1. Fe-Pt-Pd-Ni compound FePtPdNi (#47), external pressure of 16 GPa: GGA-PBE volume 12.7 Å³ per atom
2. FePt (iron platinum) (#166), ferromagnetic (0001) sheets with alternating magnetization: GGA-PBEsol length of lattice vector a 2.690 Å, c 12.84 Å, density 15.53 g/cm^3, average nearest-neighbor distance 2.644 Å [expt.: FePt (tetraferroplatinum, tetragonal, P4/mmm): density = 15.16 g/cm³]
3. Hg8Te3Se2S3 (P4mm): GGA-PBE electronic DOS in a window of about ±0.4 eV centered on the Fermi energy 0.432 states/eV per atom
4. In2GaAl2As5 (indium gallium aluminum arsenide) (#44): HSE06@PBE calculated min. direct gap 1.293 eV
5. Zn2AsI (#187): GGA-PBEsol length of lattice vector a 3.882 Å, c 6.659 Å, density 6.353 g/cm^3, average nearest-neighbor distance 2.690 Å, shortest center-to-vertex distance in the I coordination polyhedron 3.033 Å, maximum first-shell bond length around iodine 3.033 Å
6. SnGe2SiO8 (#71), +4.5% strain along the [001] axis, no transverse cell relaxation: PBE+D3 calculated min. direct gap 1.493 eV
7. Ag2InGaSe4 (silver indium gallium selenide) (#40): GGA-PBE volume 27.7 Å³ per atom
8. Ti-Ta compound TiTa (#156): GGA-PBEsol length of lattice vector a 2.888 Å, c 14.47 Å, density 10.90 g/cm^3, average nearest-neighbor distance 2.871 Å, shortest center-to-vertex distance in the Ta coordination polyhedron 2.888 Å, maximum first-shell bond length around tantalum 3.022 Å
9. L12 Au3Cu: GGA-PBEsol (remark: without LO-TO splitting) ω_max(Γ) 168 cm-1
10. AuGaSTe (#69): GGA-PBEsol volume 21.3 Å³ per atom
11. rock-salt hafnium nitride, cell parameters taken from ScN: PW91 electronic DOS in a window of about ±0.2 eV centered on the Fermi energy 0.307 states/eV per atom, mean Fermi speed 10.78 10⁵ m/s, Voigt–Reuss–Hill shear modulus 163.8 GPa, Hill-averaged Young's modulus 413.8 GPa, elastic stiffness coefficient c11 637.8 GPa, elastic stiffness coefficient c12 118.2 GPa [expt.: unstrained HfN (Fm-3m): C11 = 679 GPa (295 K, neutron scattering); unstrained HfN (cubic, Fm-3m): shear modulus = 202 GPa; unstrained HfN (fcc, Fm-3m): Young's modulus = 530 GPa; unstrained HfN (rock salt, Fm-3m): C12 = 119 GPa]
12. In2Ga5As2Sb5 (#8), -0.5% (100) biaxial strain: GGA-PBEsol elastic strain energy 0.516 meV atom⁻¹, mean biaxial stress (tension positive) -0.521 GPa
13. BaCdSn2 (Amm2): GGA-PBEsol E_form -0.29 eV/atom
14. SiSSe (#24): LDA E_form -0.57 eV/atom
15. LuIn2Bi2As (lutetium indium bismuth arsenide) (#187), cell parameters taken from ScIn2Bi2As: PBE+D3(BJ) average nearest-neighbor distance 2.754 Å, mean Lu-site bond distance (CN = 3) 2.707 Å
16. Pb2SbF (#123): GGA-PBE calculated electronic band gap 0.00 eV